Calculated properties

Crystal & Space group & Case & Method & Remark & Result & experiment \\
\hline
hexagonal VS$_{2}$ & P6$_{3}$mc & - & HSE06+D3(BJ) & not the ground state; doubtful & volume 15.6 Å³ per atom & - \\
hexagonal SrSe & P6$_{3}$/mmc & lattice fixed to that of SrTe & HSE06 hybrid DFT & - & calculated band gap 2.84 eV & unstrained SrSe (Fm-3m): band gap = 3.81 eV (single crystal, optical spectra) \\
tetragonal FeRhAl$_{2}$ & P4/mmm & - & DFT (PBEsol) & - & net magnetic moment 0.09 μB per atom & - \\
SnS2 & P42/nmc & - & r2SCAN+D3(BJ) & - & volume 25.8 Å³ per atom & - \\
cubic LiLuPdSn & F$\bar{4}$3m & - & DFT-LDA & - & hole mass (harmonic mean over directions) 0.246 m_e; shear modulus (Hill average) 58.40 GPa; Young's modulus (Hill average) 148.2 GPa; elastic constant C11 153.1 GPa; elastic constant C12 83.35 GPa & - \\
monoclinic Ba$_{4}$AsSe$_{2}$I & P2/m & - & HSE06 hybrid DFT & - & formation energy -1.95 eV per atom & - \\
cubic LaScGa$_{2}$ & Fm$\bar{3}$m & - & PET-OMAD-S (machine-learned potential) & - & formation energy -0.56 eV per atom & - \\
tetragonal VNb$_{2}$CN$_{2}$ & I4/mmm & lattice fixed to that of TiNb$_{2}$CN$_{2}$ & r2SCAN-L & - & calculated band gap 0.00 eV & - \\
monoclinic CsK$_{3}$Au$_{2}$Bi$_{2}$ & Pm & - & r2SCAN meta-GGA & - & lattice constant a 6.460 Å; lattice constant b 6.952 Å; lattice constant c 7.163 Å; density 5.811 g/cm³; mean distance to the nearest neighbour 3.154 Å; β of the conventional cell 109.4 ° & - \\
tetragonal FeP$_{2}$ & I4/mcm & - & DFT (PBEsol) & - & volume 11.6 Å³ per atom & - \\
HgZn3S2Se2 & Pmm2 & - & BEEF-vdW & - & formation energy -0.59 eV per atom & - \\
Cs2TeCl4IBr & I4mm & - & PBEsol+D3 & - & formation energy -1.62 eV per atom & - \\
cubic Cd$_{3}$HgTe$_{4}$ & P$\bar{4}$3m & - & HSE06 hybrid DFT & - & calculated band gap 1.05 eV & Cd0.75Hg0.25Te (alloy, F-43m): optical gap = 1.15 eV (film, electrodeposited as x = 0.72, annealed at 300 C with Hg loss, optical absorption) \\
cubic TiCu$_{2}$Al & Fm$\bar{3}$m & ε$_{biax}$ = +0.8% in the (001) plane & DFT-LDA & - & lowest optical phonon at the zone centre (negative if imaginary) 144.5 cm⁻¹ & - \\
Cu3TaS3Te & R3m & - & PET-MAD-S 1.6 (machine-learned potential) & - & elastic constant C44 31.59 GPa; Poisson's ratio (Hill average) 0.246; longitudinal speed of sound in a polycrystal 3.604 km/s; transverse speed of sound in a polycrystal 2.092 km/s; elastic Debye temperature 246.4 K & - \\
wurtz-stannite Cu$_{2}$ZnSiS$_{4}$ & - & ε = +2.25% along [001], all other strain components zero & PET-MAD-S 1.6 (machine-learned potential) & - & energy relative to the unstrained cell 4.539 meV/atom; uniaxial stress, positive in tension 3.538 GPa & - \\